wolframite-type manganese tungstate was studied in mTASK (remark: not the ground state), where its magnetic moment equals 0.83 μB per atom.
Within PET-MAD-S 1.6 (machine-learned potential), AlVO4 [Fd-3m] is found to have a volume of 10.9 Å³ per atom.
ordered ZnSe$_{0.5}$S$_{0.5}$ [P-4m2] (3 + 3 superlattice) was studied in DFT (LDA), where its hole mass (harmonic mean over directions) equals 0.277 m_e.
Within DFT-r2SCAN, Fe1 Ge3 Pr1 [I4mm] is found to have a density of states within about 0.4 eV of the Fermi level of 0.743 states/eV per atom, a spin polarisation near the Fermi level of 23.67 % and a largest spin moment on one atom of 1.852 μB.
Within N12, Cu1 In1 S1 Se1 [P-4] (2 + 2 superlattice) is found to have a calculated band gap of 0.19 eV. Measurements on Cu1 In1 S1 Se1 (alloy, I-42d) find a band gap of 1.2 eV.
Ga1 Ir3 Y2 [R-3m] was studied in MACE-MPA-0 (machine-learned potential), where its elastic constant C44 equals 36.02 GPa, its Poisson's ratio (Hill average) equals 0.355, its longitudinal speed of sound in a polycrystal equals 4.171 km/s, its transverse speed of sound in a polycrystal equals 1.980 km/s and its elastic Debye temperature equals 252.0 K.
As1 Ca2 P1 Pb1 Sn1 [P4mm] (1 + 1 superlattice) was studied in DFT-HSE06, where its formation energy equals -0.75 eV per atom.
Pb3 Sn1 Te4 [C2/m] was studied in DFT-r2SCAN (remark: doubtful), where its electron effective mass equals 0.15 electron masses.